formula & symmetry & method & remark & atomic volume [Å³ per atom] & experiment \\
\hline
Sc$_4$CNS$_2$ & P2/m & r²SCAN & - & 14.8 & - \\
InAgMgSe$_3$ & Cm & r²SCAN & - & 27.4 & - \\
CrKO$_2$ & P6$_3$/mmc & PBEsol & not the ground state & 11.8 & CrKO2 (R-3m): volume 11.97 Å³/atom (diffraction) \\
SnMgNa$_2$Se$_4$ & I$\bar{4}$ & PBEsol & - & 28.7 & - \\
SnHgAg$_2$Se$_2$Te$_2$ & Fmm2 & PBEsol & - & 30.1 & - \\
β-TeI & - & LDA & - & 35.5 & volume 37.97 Å³/atom (diffraction) \\
Al$_4$Ni$_2$HfY & Amm2 & r²SCAN & - & 16.3 & - \\
Cs3KNiO4 & Cm & r²SCAN & - & 22.4 & - \\